We ran DFT-HSE06 on CrRh2 (P63/mmc) and found that its calculated E$_g$ is 0.0 eV. When Sn2PbSi (P3m1) (at 4.5 GPa) is calculated with DFT-HSE06, the calculated E$_g$ is 0.0 eV. When stannite Cu$_2$GeHgS$_4$ (I$\bar{4}$2m) (+2.25% [001]/[110] shear strain) is calculated with DFT-HSE06, the calculated E$_g$ is 1.1 eV. When unstrained Cu2GeHgS4 (high-temperature orthorhombic, Pmn21) is measured, the band gap is 1.6 eV. We ran DFT-r2SCAN on AlO$_6$Sb$_2$Sc (R3m) and found that its calculated E$_g$ is 3.7 eV. We ran vdW-DF on La$_2$NScSn (P4/mmm) (using the La$_2$YSnN cell parameters) and found that its calculated E$_g$ is 0.0 eV. We ran r²SCAN+SOC on AgAuSe$_2$ (C2/m) and found that its calculated E$_g$ is 0.0 eV. When K$_2$LiSb (F$\bar{4}$3m) is calculated with evGW0@r²SCAN, the calculated E$_g$ is 2.2 eV. When AlSiTa (P3$_2$12) is calculated with HISS, the calculated E$_g$ is 0.0 eV. We ran DFT (LDA) on AsGaMgO (Pca2$_1$) and found that its calculated E$_g$ is 0.9 eV. When BiLiSSe (R3m) is calculated with GW (G₀W₀@r²SCAN), the calculated E$_g$ is 1.9 eV. When CaCoH$_6$Na (F$\bar{4}$3m) is calculated with PBEsol+DMFT, the calculated E$_g$ is 2.0 eV. When LaCu2Ni3 (P6/mmm) is calculated with DFT-r2SCAN, the calculated E$_g$ is 0.0 eV. In the lab, it shows a band gap of 0 eV (Haucke compound, a metal, no gap). When Al$_2$GaIn$_2$N$_5$ (R$\bar{3}$m) is calculated with DD-PBE0+SOC, the calculated E$_g$ is 2.8 eV. When HfZrAsN (R3m) is calculated with optB86b-vdW, the calculated E$_g$ is 0.0 eV. We ran MS-B86bl on PdTa (P4/nmm) (-0.8% axial strain in the [100] direction) and found that its calculated E$_g$ is 0.0 eV. We ran DFT-HSE06 on CuLaTe (P4/nmm) (using the LaAuTe cell parameters) and found that its calculated E$_g$ is 0.0 eV. We ran HISS on In$_4$OSTe$_4$ (Imm2) and found that its calculated E$_g$ is 1.6 eV. We ran DFT-HSE06 on Cu$_2$MgTe$_4$Zr (I$\bar{4}$2m) and found that its calculated E$_g$ is 1.6 eV. When Hf$_3$P$_4$V (P3m1) is calculated with DFT-HSE06, the calculated E$_g$ is 0.0 eV. When O$_6$Ru$_2$Sr (P$\bar{3}$1m) (ε$_{biax}$ = +0.8% in the (10$\bar{1}$0) plane) is calculated with r²SCAN+rVV10, the calculated E$_g$ is 0.0 eV. In experiments on unstrained O6Ru2Sr (P-31m), the band gap is 0.4 eV (single crystal, 10 K, Ru L3 RIXS). When Ba4Hg (I4/m) is calculated with DFT-HSE06, the calculated E$_g$ is 0.0 eV. We ran DFT-PBEsol on AsH$_3$K$_3$Na$_3$Sb$_2$ (R3) and found that its calculated E$_g$ is 0.8 eV. We ran DFT-HSE06 on CuInGe2O6 (R3) (remark: doubtful) and found that its calculated E$_g$ is 0.4 eV. When FeNb$_2$V$_3$ (R$\bar{3}$m) (ε$_{biax}$ = +3% in the (0001) plane) is calculated with DFT-HSE06, the calculated E$_g$ is 0.0 eV. When At$_2$HLu (P6$_3$/mmc) is calculated with rVV10, the calculated E$_g$ is 2.3 eV. When CaF2 (Fm-3m) (-2% uniaxial strain along [110]) is calculated with DFT-HSE06, the calculated E$_g$ is 9.5 eV. Measurements on unstrained CaF2 (fluorite, Fm-3m) find a band gap of 12.0 eV. We ran M06-SX on NaSbSe2 (R3m) and found that its calculated E$_g$ is 1.1 eV. In the lab, NaSbSe2 (Fm-3m) shows a band gap of 1.3 eV (298 K, approximate). When Al$_4$Ga$_4$Se$_7$Te (P3m1) (+1% axial strain in the [11$\bar{2}$0] direction) is calculated with DD-RSH-CAM+SOC, the calculated E$_g$ is 1.3 eV. When S (C222$_1$) (ε$_{biax}$ = -1.5% in the (001) plane) is calculated with DD-RSH-CAM, the calculated E$_g$ is 3.4 eV. In experiments on unstrained S (Fddd), the band gap is 2.5 eV. When SSeTlY (P$\bar{6}$m2) (-2.4% axial strain in the [0001] direction) is calculated with DFT-HSE06, the calculated E$_g$ is 1.8 eV. We ran DFT-HSE06 on Na$_8$SSe$_3$ (Pm$\bar{3}$m) and found that its calculated E$_g$ is 3.1 eV. When In$_2$RhSc$_3$ (P4/mmm) is calculated with HISS, the calculated E$_g$ is 0.0 eV.